First-principles data

compound  space group  system  measured  method  average volume per atom [Å3/atom]
CsCuCl₃  P4/m, no. 83  -  CsCuCl3 (P6122): volume 26.94 Å³/atom (diffraction)  r²SCAN+rVV10  38.7
YZnAlSi2  P3m1  -  -  DFT-r2SCAN  19.8
Lu₃InS₆  Fdd2, no. 43  -  -  DFT-r2SCAN  23.8
Na2Ag4Se2S  P-6m2  -  -  DFT-r2SCAN  22.2
Ti3W2SiC4  P63/mmc  no spin  -  DFT-PBE  11.4
YCu₄Sn  F4̄3m, no. 216  -  -  DFT-r2SCAN  15.7
Mn(AsF₆)F₂  Imm2, no. 44  -  -  r²SCAN+U+rVV10  12.1
ScPtIn  P6̄2m, no. 189  no spin  -  DFT-r2SCAN  19.4